{"compound": "TaRu3", "space_group": "R-3m", "method": "r2SCAN", "unit-cell edge length a [Å]": 5.517, "lattice parameter c [Å]": 19.82, "calculated density [g cm⁻³]": 13.85, "average nearest-neighbour interatomic distance [Å]": 2.681, "shortest nearest-neighbor distance [Å]": 2.673}
{"compound": "SrBiSe2F", "system": "nanosheet", "method": "r2SCAN", "remark": "doubtful: the cell's symmetry or starting geometry may have kept it from a lower structure", "unit-cell edge length a [Å]": 4.132, "z_max − z_min of the atomic positions [Å]": 11.82}
{"compound": "InB4N4P", "space_group": "R3m", "system": "arsenic atom occupying a phosphorus lattice site (As_P), 25% As", "method": "r2SCAN", "unit-cell edge length a [Å]": 2.886, "lattice parameter c [Å]": 36.91, "average bond length at the dopant site (4 nearest neighbors) [Å]": 1.949, "lattice volume change on a per-atom basis [%]": 1.034}
{"compound": "InAl3As2Sb2", "space_group": "P3m1", "method": "r2SCAN", "unit-cell edge length a [Å]": 4.243, "lattice parameter c [Å]": 14.06}
{"compound": "Cs5F4Cl", "space_group": "C2/m", "method": "PBEsol", "unit-cell edge length a [Å]": 14.33, "lattice parameter b [Å]": 4.308, "lattice parameter c [Å]": 10.80}
{"compound": "SbP", "space_group": "R3m", "method": "r²SCAN+D3(BJ)", "unit-cell edge length a [Å]": 3.921, "lattice parameter c [Å]": 10.38}
{"compound": "GdRuSi", "space_group": "P4/nmm", "method": "PBEsol", "unit-cell edge length a [Å]": 4.167, "lattice parameter c [Å]": 6.578, "calculated density [g cm⁻³]": 8.327, "average nearest-neighbour interatomic distance [Å]": 2.601, "shortest nearest-neighbor distance [Å]": 2.416, "observed": "a = 4.192, c = 6.602 Å (CeFeSi type, 298 K, X-ray powder diffraction)"}
{"compound": "LiFeC2O6", "space_group": "R-3", "system": "sulfur atom occupying an oxygen lattice site (S_O), 1 in 24", "method": "r2SCAN", "remark": "not the ground state", "unit-cell edge length a [Å]": 4.690, "lattice parameter c [Å]": 15.33, "average distance from the dopant site to its nearest neighbor [Å]": 1.712, "lattice volume change on a per-atom basis [%]": 5.447}
{"compound": "CaFeO2Cl", "space_group": "C2/m", "method": "r2SCAN", "remark": "not the ground state", "unit-cell edge length a [Å]": 10.06, "lattice parameter b [Å]": 3.822, "lattice parameter c [Å]": 8.744, "calculated density [g cm⁻³]": 3.323, "average nearest-neighbour interatomic distance [Å]": 2.164, "lattice angle β of the conventional cell [deg]": 103.7, "observed": "a = 9.999, b = 3.828, c = 8.712 Å (re-evaluation of earlier diffraction data in C2/m, on the paper's own axes)"}
{"compound": "corundum-type In2O3", "space_group": "R-3c", "system": "Au substituting for In, 6.25% Au", "method": "HSE06", "unit-cell edge length a [Å]": 5.496, "lattice parameter c [Å]": 14.57, "average bond length at the dopant site (6 nearest neighbors) [Å]": 2.209, "lattice volume change on a per-atom basis [%]": 0.180}
{"compound": "A15 Mo3Sn", "system": "lanthanum atom occupying a molybdenum lattice site (La_Mo), 4.17% La", "method": "r2SCAN", "unit-cell edge length a [Å]": 5.141, "average bond length at the dopant site (14 nearest neighbors) [Å]": 3.062, "lattice volume change on a per-atom basis [%]": 2.852}
{"compound": "ScNi5Al4", "space_group": "P4/mmm", "method": "r2SCAN", "unit-cell edge length a [Å]": 2.898, "lattice parameter c [Å]": 14.85, "calculated density [g cm⁻³]": 5.947, "average nearest-neighbour interatomic distance [Å]": 2.495, "shortest nearest-neighbor distance [Å]": 2.454}
{"compound": "Cd2ZnS2Se", "space_group": "Cm", "system": "gallium atom occupying a zinc lattice site (Ga_Zn), 1 in 5", "method": "r2SCAN", "unit-cell edge length a [Å]": 7.169, "lattice parameter b [Å]": 12.29, "lattice parameter c [Å]": 4.115, "average bond length at the dopant site (4 nearest neighbors) [Å]": 2.455, "lattice volume change on a per-atom basis [%]": 1.391}
{"compound": "CuAu-ordered GaAs0.5Sb0.5", "space_group": "P-4m2", "method": "r2SCAN", "unit-cell edge length a [Å]": 4.177, "lattice parameter c [Å]": 5.901}
{"compound": "D022 VAl3", "system": "gallium atom occupying an aluminum lattice site (Ga_Al) (site 1 of 2), 1 in 27", "method": "r2SCAN", "unit-cell edge length a [Å]": 3.742, "lattice parameter c [Å]": 8.247, "average bond length at the dopant site (12 nearest neighbors) [Å]": 2.739, "lattice volume change on a per-atom basis [%]": -0.015}
{"compound": "MnZnSnSe4", "space_group": "Imma", "system": "Li substituting for Zn, 1 in 4", "method": "r2SCAN", "unit-cell edge length a [Å]": 7.636, "lattice parameter b [Å]": 7.807, "lattice parameter c [Å]": 11.14, "average bond length at the dopant site (4 nearest neighbors) [Å]": 2.533, "lattice volume change on a per-atom basis [%]": -0.120}
{"compound": "PbIn2O4", "space_group": "C2/m", "method": "r2SCAN", "unit-cell edge length a [Å]": 6.472, "lattice parameter b [Å]": 3.737, "lattice parameter c [Å]": 9.589, "calculated density [g cm⁻³]": 7.359, "average nearest-neighbour interatomic distance [Å]": 2.130, "average distance d_avg from Pb to the 6 nearest atoms [Å]": 2.543}
{"compound": "Y2Sc5AlN8", "space_group": "C2/m", "method": "r2SCAN", "unit-cell edge length a [Å]": 10.11, "lattice parameter b [Å]": 4.608, "lattice parameter c [Å]": 9.207}
{"compound": "ZrSn2Se6", "space_group": "P-3m1", "system": "chlorine atom occupying a selenium lattice site (Cl_Se) (site 3 of 3), 1 in 24", "method": "r²SCAN+D3(BJ)", "unit-cell edge length a [Å]": 3.817, "lattice parameter c [Å]": 18.65, "average bond length at the dopant site (3 nearest neighbors) [Å]": 2.789, "lattice volume change on a per-atom basis [%]": 0.142}
{"compound": "SrFeO6I", "space_group": "P312", "method": "r2SCAN", "remark": "not the ground state", "unit-cell edge length a [Å]": 5.202, "lattice parameter c [Å]": 5.349}
{"compound": "Li2AcBS4", "space_group": "I-42m", "system": "lanthanum atom occupying an actinium lattice site (La_Ac), 1 in 4", "method": "r2SCAN", "unit-cell edge length a [Å]": 6.346, "lattice parameter c [Å]": 7.444, "average bond length at the dopant site (8 nearest neighbors) [Å]": 3.042, "lattice volume change on a per-atom basis [%]": -1.281}
{"compound": "hexagonal YGaO3", "space_group": "P63cm", "system": "phosphorus atom occupying an oxygen lattice site (P_O) (site 3 of 4), 1 in 18", "method": "HSE06", "unit-cell edge length a [Å]": 6.169, "lattice parameter c [Å]": 11.76, "average distance from the dopant site to its nearest neighbor [Å]": 2.166, "lattice volume change on a per-atom basis [%]": 4.416}
{"compound": "CuInS2", "space_group": "R3m", "system": "Cl substituting for S (next to 1 Cu and 3 In), 1 in 14", "method": "r2SCAN", "unit-cell edge length a [Å]": 3.950, "lattice parameter c [Å]": 19.28, "average bond length at the dopant site (4 nearest neighbors) [Å]": 2.775, "lattice volume change on a per-atom basis [%]": 2.182}
{"compound": "GaAl3As2Sb2", "space_group": "P3m1", "system": "Hg substituting for Ga, 1 in 4", "method": "r2SCAN", "unit-cell edge length a [Å]": 4.181, "lattice parameter c [Å]": 13.90, "average bond length at the dopant site (4 nearest neighbors) [Å]": 2.665, "lattice volume change on a per-atom basis [%]": 0.894}
{"compound": "Ru5NiAl6", "space_group": "P4/mmm", "system": "Pd substituting for Ru (site 2 of 3), 1 in 20", "method": "r2SCAN", "unit-cell edge length a [Å]": 2.980, "lattice parameter c [Å]": 17.65, "average bond length at the dopant site (8 nearest neighbors) [Å]": 2.630, "lattice volume change on a per-atom basis [%]": 0.152}
{"compound": "ZrNbTe4", "space_group": "P-3m1", "method": "rVV10", "unit-cell edge length a [Å]": 3.864, "lattice parameter c [Å]": 13.64}
{"compound": "La4SnSe3", "space_group": "I4/mmm", "method": "r2SCAN", "unit-cell edge length a [Å]": 6.248, "lattice parameter c [Å]": 12.49}
{"compound": "RuAsO4", "space_group": "I41md", "method": "r2SCAN", "unit-cell edge length a [Å]": 6.345, "lattice parameter c [Å]": 6.013}
{"compound": "gamma-MoC", "space_group": "P-6m2", "system": "hafnium atom occupying a molybdenum lattice site (Hf_Mo), 1 in 18", "method": "r2SCAN", "unit-cell edge length a [Å]": 2.926, "lattice parameter c [Å]": 2.825, "average bond length at the dopant site (6 nearest neighbors) [Å]": 2.274, "lattice volume change on a per-atom basis [%]": 1.254}
{"compound": "Ca4Sn3GeN8", "space_group": "R-3m", "system": "indium atom occupying a tin lattice site (In_Sn), 1 in 6", "method": "r2SCAN", "unit-cell edge length a [Å]": 6.544, "lattice parameter c [Å]": 16.44, "average bond length at the dopant site (6 nearest neighbors) [Å]": 2.290, "lattice volume change on a per-atom basis [%]": 0.514}
{"compound": "Pd3In7", "space_group": "Im-3m", "system": "sodium atom occupying an indium lattice site (Na_In) (7-fold site), 1 in 28", "method": "r2SCAN", "unit-cell edge length a [Å]": 9.506, "average bond length at the dopant site (7 nearest neighbors) [Å]": 3.058, "lattice volume change on a per-atom basis [%]": 0.197}
{"compound": "Ag3PS4", "space_group": "Pmn21", "system": "cobalt atom occupying a silver lattice site (Co_Ag) (site 2 of 2), 1 in 12", "method": "r2SCAN", "unit-cell edge length a [Å]": 7.659, "lattice parameter b [Å]": 6.755, "lattice parameter c [Å]": 6.504, "average bond length at the dopant site (4 nearest neighbors) [Å]": 2.314, "lattice volume change on a per-atom basis [%]": -2.036}